Li₂NF (P-6m2); SevenNet-l3i5 (machine-learned potential); E_f: -1.55 eV/atom
Mg₂CdZnSe₄ (P4/mmm); PBE (remark: doubtful); density of states within about 0.2 eV of the Fermi energy: 0.108 states/eV per atom
PbMnI₄ (R-3m), (0001) plane strained biaxially by +1%; PBE+D3(BJ); volume per atom: 37.0 Å³ per atom
La₃Co₂Ni₁₁Si₂ (Cmmm); PBE; volume per atom: 14.4 Å³ per atom
Ba₂OS (R-3m); PET-OMat-S (machine-learned potential); volume per atom: 27.4 Å³ per atom
NbSiO₄ (I4₁md); PBEsol (remark: doubtful: a missing or small moment may come from starting with too little spin, or none); calculated electronic band gap: 0.00 eV
Be₉Hf₆Ni₈Ga₆ (Fm-3m); PBE; magnetic moment per atom: 0.00 μB per atom
GeS, sheet, +2.4% biaxial strain in its plane; r2SCAN; avg. NN distance rNN: 2.407 Å; vertical distance between the top and bottom atoms: 2.587 Å; shortest bond length from S to its first coordination sphere: 2.407 Å; maximum distance from S to its first-shell neighbors: 2.430 Å
rhombohedral BaTiO₃, +1.6% [0001] uniaxial strain; PBE (remark: doubtful); directionally averaged hole effective mass (harmonic mean): 2.057 m0
SnGeBi4S8 (C2/m); rVV10; bulk modulus: 41 GPa
hexagonal-diamond Ge, biaxially strained by +3.6% in the (0001) plane, cell otherwise fixed; GFN1-xTB (tight binding); softest optical mode frequency at q = 0 (negative if unstable): 54.11 cm⁻¹
YScGaN₃ (P3m1); SevenNet-0+D3(BJ) (machine-learned potential); E_f: -1.33 eV/atom
Cd₅SeTe₄ (R3m); PET-OMat-S (machine-learned potential); elastic stiffness constant C44: 11.70 GPa; VRH Poisson's ratio: 0.333; vL (polycrystal): 3.147 km s⁻¹; polycrystalline shear wave velocity: 1.574 km s⁻¹; Debye temperature from elastic constants: 160.6 K
cubic perovskite YAlO3 (Pm-3m); MACE-MPA-0+D3(BJ) (machine-learned potential); volume per atom: 10.0 Å³ per atom; vs experimental value: YAlO3 (P63/mmc): volume = 12.34 Å³/atom (diffraction)
MoRuN₂ (Cmc2₁), (001) plane strained biaxially by -2%; PBEsol; density of states within about 0.4 eV of the Fermi energy: 0.529 states/eV per atom
InSb₃Se₃Te₃, nanosheet, using the BiSb₃Se₃Te₃ cell parameters; r2SCAN (remark: doubtful); IP: 5.48 eV